Computed values

Formula  Space group  Case  experimental value  Theory  Remark  Result
RbCdYCl6  #149  -  -  HSE  -  calculated Eg 5.6 eV
MgAg2GeO4  #82  -  -  HSE  -  calculated smallest valence-to-conduction band gap at the same k-point 2.192 eV
TiWN  #74  -  -  PET-MAD-S 1.6 (machine-learned potential)  without LO-TO splitting  highest-frequency Γ mode without LO–TO splitting 609 cm^-1
Pt2AuIn  #123  -  -  SCAN+rVV10  -  E_f -0.4 eV per atom
MgLi2SiTe4  #121  -  -  r2SCAN+SOC  -  calculated Eg 1.6 eV
B11 TiAg  #129  -  -  HSE  doubtful  N(E) within ~0.2 eV of EF 0.303 states/eV per atom; Fermi-surface average of vF 4.335 10⁵ m/s
LuAlSn  P-6m2  -  -  PET-OMat-S (machine-learned potential)  -  atomic volume 23 Å³ per atom
SnHf2SiO8  #65  -  -  PET-OMAD-S (machine-learned potential)  -  bulk modulus 223 GPa
Mg2NiGa3  #25  -  -  HSE  doubtful: the k-mesh, or the interpolation on it, may be too coarse  N(E) within ~0.2 eV of EF 0.304 states/eV per atom
C2F6S  #11  2 GPa  -  rVV10  -  calculated smallest valence-to-conduction band gap at the same k-point 4.063 eV
TaMoCuPt  #47  keeping the TaMoIrPt lattice  -  GGA-PBEsol  -  electron-phonon mass enhancement parameter λ 0.623; electron MFP at 300 K 4.398 nm
EuAgSF  #129  -  -  r²SCAN  -  N(E) within ~0.2 eV of EF 2.163 states/eV per atom; degree of spin polarisation around EF 98.50 %; Voigt–Reuss–Hill shear modulus 30.56 GPa; Young's modulus E in the Hill approximation 79.83 GPa; c11 119.7 GPa; c12 45.96 GPa
Zr2TiPt3GeSi2  #44  [010]–[001] shear strain: +0.75%  -  TASK  -  calculated smallest valence-to-conduction band gap at the same k-point 1.720 eV
MnZnS2  P-4m2  -  -  MGGAC  -  magnetic moment per atom 0.0 μ_B/atom
RbLiCd3O4  #8  -  -  HSE  -  atomic volume 16 Å³ per atom
ordered Mg0.25Zn0.75O  #121  ε_[100] = -0.5%, uniaxial  Mg0.25Zn0.75O (alloy, P63mc): band gap 3.83 eV (film, optical absorption)  GW (G0W0@HSE06)  -  calculated smallest valence-to-conduction band gap at the same k-point 3.803 eV
Ti2CdN  #63  -  -  PET-OMat-S (machine-learned potential)  -  E_f -1.0 eV per atom
K2NiCl4  #123  -  -  DFT-LDA  -  c33 33.53 GPa; c44 12.44 GPa; ν (Hill average) 0.255; vL (polycrystal) 3.705 km s⁻¹; speed of sound (shear waves, polycrystal) 2.124 km s⁻¹; θD^el 239.4 K
TiPt3S6Se2  #156  -  -  HSE06+D3(BJ)  doubtful: the gap is so narrow that the bands may be crossed or inverted  calculated smallest valence-to-conduction band gap at the same k-point 0.188 eV
Xe  #194  4.5 GPa  -  HSE06+D3  -  minimum optical phonon frequency ω_min at the Γ point (imaginary modes negative) 40.09 cm^-1
CsAgI2  P4/nmm  -  -  r²SCAN  without LO-TO splitting  highest-frequency Γ mode without LO–TO splitting 129 cm^-1
AuCu  #141  -  -  HSE  without LO-TO splitting  highest-frequency Γ mode without LO–TO splitting 166 cm^-1
InAl2NAs2  #156  -  -  GGA-PBEsol  doubtful: it relaxed to a cell whose proportions differ from the given one's by over 8%  atomic volume 20 Å³ per atom
Sc2In2AlN5  #160  4 GPa  -  r²SCAN  -  volumetric change -1.808 %